Computed values

Compound; Space group; Case; Method; Ionization energy [eV]; lab value
zincblende cadmium(II) selenide; -; (110) surface, film 6.6 angstroms in thickness; HSE06@PBE; 6.23; CdSe (phase not stated): ionisation energy 6.62 eV (single crystal, (110) face, 1x1 surface)
zincblende boron nitride; -; (110) surface, film 12.8 angstroms in thickness; GGA-PBE; 6.67; -
ferroelectric lithium metatantalate; R3c; (11-20) surface, film 10.4 angstroms in thickness; DFT-LDA; 7.00; -
stannic selenide (SnSe2); -; isolated sheet; HSE06@PBE; 6.41; -
zincblende gallium monoarsenide; -; (110) surface, film 4.0 angstroms in thickness; PBE+SOC; 5.09; ionisation energy 5.56 eV (single crystal, (110) face, cleaved surface, photoelectric yield)
aluminium antimonide (AlSb); F-43m; (110) surface, film 8.7 angstroms in thickness; PBE+D4; 4.96; ionisation energy 5.22 eV ((110) face)
scheelite-type lead tungsten oxide; I4_1/a; (001) surface, film 6.1 angstroms in thickness; GGA-PBE; 7.35; -
iridium tribromide (IrBr3); C2/m; isolated sheet, 1L nanosheet; DFT-LDA; 5.89; -